Simulation summary

[GGA-PBE] HfZrNbN₃ [P2₁/m]: volume = 11.6 Å³ per atom
[LDA] 4H hexagonal Ag: volume = 16.3 Å³ per atom [lab value: volume = 18.04 Å³/atom (diffraction)]
[GGA-PBE] rock-salt BaO: volume = 21.6 Å³ per atom
[r²SCAN] BaTaO₃ [Pm3̄m]: volume = 13.8 Å³ per atom
[GGA-PBE] FeTeS [P2₁/c]: volume = 17.3 Å³ per atom
[GGA-PBEsol] ordered Mg₀.₅Cd₀.₅Te₀.₂₅Se₀.₇₅ [C2]: volume = 28.7 Å³ per atom
[GGA-PBE] cubic K₂PtBr₆: volume = 32.8 Å³ per atom [lab value: volume = 30.80 Å³/atom (diffraction)]
[LDA] ordered Si₀.₇₅Ge₀.₂₅ [Cc]: volume = 18.5 Å³ per atom